DFT results

Formula  Space group  Case  experiment  Method  Remark  Result
PdNiSi  P-62m, hexagonal  -  -  DFT-PBEsol  -  density of states within about 0.2 eV of the Fermi level 0.239 states/eV per atom
HfZrS4  P-3m1  Sb substituting for Zr, 1 in 4  -  r²SCAN+rVV10  doubtful: it includes the strain energy of another functional's geometry  substitution energy 5.15 eV
(110)-oriented YSc2N3 surface  I4/mmm, tetragonal  9.3 Å film  -  SevenNet-l3i5 (machine-learned potential)  -  surface energy 0.86 J/m²
CaPd2Ge2  I4/mmm, tetragonal  Sn_Ge center, 1 in 10  -  DFT-r2SCAN  -  lattice constant a 4.356 Å; lattice constant c 10.13 Å; mean distance from the doped site to its 5 nearest neighbours 2.665 Å; change in volume per atom 2.325 %
(110)-oriented zinc-blende indium phosphide surface  F-43m, cubic  4.2 Å film  ionisation energy 5.68 eV (single crystal, (110) face, photoelectric threshold)  PBE+D3(BJ)  -  ionization energy 5.46 eV
(11-20)-oriented CdZn2Te3 surface  P3m1, trigonal  8.7 Å film  -  PBE0@PBE  -  calculated smallest direct gap 3.268 eV
CsH2AsO4 (cesium dihydrogen arsenate)  P21/m, monoclinic  -  -  DFT-r2SCAN  -  highest zone-centre vibration of the computed cell 3035 cm⁻¹
GaAl2PSb2  Cm, monoclinic  -  -  DFT-HSE06  -  calculated band gap 1.40 eV
(001)-oriented B20 nickel monosilicide surface  P213, cubic  6.7 Å film  -  PET-OMat-S (machine-learned potential)  -  surface energy 0.89 J/m²
(11-20)-oriented ordered Sc0.75Al0.25N surface  R-3m, rhombohedral  7.8 Å film  -  DFT-PBE  -  calculated smallest direct gap 0.308 eV
Y2Sc3N5  Immm, orthorhombic  -  -  DFT-PBE  -  shear modulus (Hill average) 133.3 GPa; Young's modulus (Hill average) 320.0 GPa
(11-20)-oriented Ga2NAs surface  P3m1, trigonal  7.1 Å film  -  DFT-PBEsol  -  calculated band gap 0.61 eV
SrPbTi2O6  Fm-3m, cubic  -  -  DFT-PBE  -  formation energy -2.73 eV per atom
Zr2IrAuSn2  R3m  (11-20) surface, 4.5 Å film  -  DFT-PBEsol  -  ionization energy 4.18 eV
ordered Li3Sb0.5As0.5  R-3m, rhombohedral  -  -  DFT-PBEsol  -  lattice constant a 4.474 Å; lattice constant c 21.89 Å
(100)-oriented ordered Pd2Ge0.5Si0.5 surface  C2/m, monoclinic  13.2 Å film  -  DFT-PBE  -  work function 4.38 eV
GaAl2F9  Cmmm  O substituting for F (site 4 of 4), 1 in 18  -  HSE06@PBE  doubtful  calculated widest gap near the Fermi level 3.673 eV
ordered Hf0.5Zr0.5C  P4/mmm, tetragonal  V_Hf^{0} center, 32-atom cell  -  DFT-PBEsol  -  density of states within about 0.4 eV of the Fermi level 0.263 states/eV per atom
InAlAs2  P3m1  (11-20) surface, 8.3 Å film  -  DFT (LDA)  -  ionization energy 5.37 eV
Si3Ge5  P1  -  -  PET-OMAD-S (machine-learned potential)  -  energy of mixing from Si and Ge in the Ia-3 structure 14.35 meV/atom
In3AlGa2P5As  P1, triclinic  -  -  DFT (LDA)  doubtful: it includes the strain energy of another functional's geometry  energy of mixing from In3Ga3P5As and In3Al3P5As in the Cm structure 0.938 meV/atom
(0001)-oriented beta-germanium nitride surface  -  4.6 Å film  -  HSE06@PBE  -  electron affinity 5.39 eV
(100)-oriented ordered In0.5Ga0.5S surface  Pmn21, orthorhombic  7.6 Å film  -  LAK  -  electron affinity 4.35 eV
ordered Mo0.5W0.5S2  Cm, monoclinic  -  Mo0.5W0.5S2 (alloy, P63/mmc): band gap 1.4 eV (photoluminescence at ambient conditions)  HSE06@PBE  -  calculated band gap 1.31 eV
ordered HfSe0.75Te1.25  P3m1, trigonal  Sb_Te center (site 1 of 5), 1 in 15  -  optB88-vdW  -  density of states within about 0.4 eV of the Fermi level 0.223 states/eV per atom
MgZn2O3  P21, monoclinic  Sb_Mg center, 1 in 4  -  DFT-PBE  -  substitution energy 5.21 eV
MnPdTe2  P-3m1  (10-10) surface, 3.6 Å film  -  DFT-PBEsol  -  mean distance to the nearest neighbour 2.740 Å; distance between the film's outermost nuclei 2.265 Å; shortest distance between two atoms 2.719 Å
(11-20)-oriented ordered In0.5Ga0.5P surface  P3m1, trigonal  8.0 Å film  -  HSE06@PBE  -  electron affinity 3.46 eV
ordered Cd0.8Zn0.2Se  I-4m2, tetragonal  -  -  DFT (LDA)  -  formation energy -0.55 eV per atom
FeCoNi2  Pmmm  (110) surface, 8.0 Å film  -  DFT-PBEsol  -  surface energy 2.41 J/m²
VW2CN2  Amm2  (010) surface, 8.5 Å film  -  DFT-PBEsol  -  mean distance to the nearest neighbour 2.075 Å; distance between the film's outermost nuclei 7.006 Å; shortest distance between two atoms 1.961 Å
(100)-oriented Mg2Ge3O8 surface  C2/m, monoclinic  14.6 Å film  -  DFT-PBEsol  -  electron affinity 2.28 eV